DFT-LDA run on Pd2Pt2Al in I4/mmm, +1% strain applied along the [100] axis finished: density of states within about 0.2 eV of the Fermi energy = 0.999 states/eV per atom
DFT (PBEsol) run on TiNb4 in I4/m, at 1.5 GPa finished: density of states within about 0.2 eV of the Fermi energy = 1.560 states/eV per atom
rSCAN run on Heusler TiCo2Sn finished: density of states within about 0.2 eV of the Fermi energy = 0.221 states/eV per atom, mean Fermi velocity ⟨v_F⟩ = 4.402 10⁵ m/s, spin polarization ratio near the Fermi energy = 99.50 %, largest atomic spin magnetic moment = 1.185 μB; vs measured: ordered moment = 1.03 μB (for Co, Moment per Co)
HSE06 hybrid DFT run on CaRhFeP2 in I-4m2 finished: density of states within about 0.2 eV of the Fermi energy = 0.215 states/eV per atom
r2SCAN meta-GGA run on Co2PtNi2Al3 in Pmm2 finished: density of states within about 0.2 eV of the Fermi energy = 0.550 states/eV per atom
DFT-LDA run on CuAuInSn2 in P3m1 finished: density of states within about 0.2 eV of the Fermi energy = 0.403 states/eV per atom
PBEsol+D3+SOC run on BaZnSi in P6_3/mmc finished: density of states within about 0.2 eV of the Fermi energy = 0.345 states/eV per atom
optPBE-vdW run on Cd2SnSe3 in P-3m1 finished: density of states within about 0.2 eV of the Fermi energy = 0.112 states/eV per atom
HSE06 hybrid DFT run on Ca2CeIr in Cmcm finished: density of states within about 0.2 eV of the Fermi energy = 0.448 states/eV per atom, spin polarization ratio near the Fermi energy = 3.21 %, largest atomic spin magnetic moment = 0.973 μB
vdW-DF2 run on ZrIr2Si in Cmcm, -2.25% biaxial strain in the (010) plane, other dimensions held finished: density of states within about 0.2 eV of the Fermi energy = 0.546 states/eV per atom
DFT (PBEsol) run on Nb5V2 in I4/mmm, -3.6% biaxial strain parallel to (001), zero out-of-plane strain (remark: doubtful: the average over energy may be far from the value at the Fermi level itself, and can even change the other way) finished: density of states within about 0.2 eV of the Fermi energy = 1.367 states/eV per atom
DFT (PBEsol) run on C15 NbCo2 in Fd-3m, -3.6% strain applied along the [111] axis (remark: doubtful: the average over energy may be far from the value at the Fermi level itself, and can even change the other way) finished: density of states within about 0.2 eV of the Fermi energy = 1.550 states/eV per atom